Within DFT-LDA, orthorhombic Ag2CrO4 is found to have a cell volume per atom of 12.6 Å³/atom. Experiment gives it a volume of 13.99 Å³/atom (diffraction).